DFT results

Q: What does mBJ give for MgWN2 [P63/mmc] (+2% biaxial strain in the (0001) plane)?
A: The directionally averaged hole effective mass (harmonic mean) is 0.396 m_e.

Task: estimate the r²SCAN+rVV10 result for MoSn3Se8 [P3m1].
Answer: volume per atom 25.0 Å³/atom

Task: estimate the r²SCAN result for NbW$_2$S$_3$Te$_3$ [Cm, no. 8] (remark: doubtful: it includes the strain energy of another functional's geometry).
Answer: ΔH$_f$ -0.60 eV/atom

Task: estimate the HSEsol result for URuB$_4$ [Cmmm, no. 65] (+3% uniaxial strain along [001], other dimensions held).
Answer: computed band gap 0.00 eV

Task: estimate the GGA-PBEsol result for Mo$_4$AuGeC$_2$ [P$\bar{6}$m2, no. 187] (-1.6% uniaxial strain along [11-20]).
Answer: volume per atom 13.3 Å³/atom

Task: estimate the r²SCAN+rVV10 result for V$_2$OH$_2$F$_2$ [C2/c, no. 15] (+3.6% shear strain between [010] and [001]).
Answer: net magnetization 0.57 Bohr magnetons per atom

As measured, MnO2 (P42/mnm) has a volume of 9.26 Å³/atom (diffraction).
Task: estimate the r²SCAN result for β-MnO$_2$.
Answer: volume per atom 9.2 Å³/atom

Experimentally, unstrained Fe3Sn (P63/mmc) has a = 5.463, c = 4.355 Å (powder X-ray diffraction).
Q: What does GGA-PBEsol give for Fe$_3$Sn [P6$_3$/mmc, no. 194] (-0.5% biaxial strain in the (10-10) plane)?
A: The cell parameter along the c axis is 4.232 angstrom, the density is 9.057 g/cm^3, the average distance from each atom to its closest neighbor is 2.494 angstrom, the minimum first-shell distance around Fe is 2.434 angstrom, the maximum distance from Fe to its first-shell neighbors is 2.924 angstrom and the strain perpendicular to the (10$\bar{1}$0) plane is 0.511 %.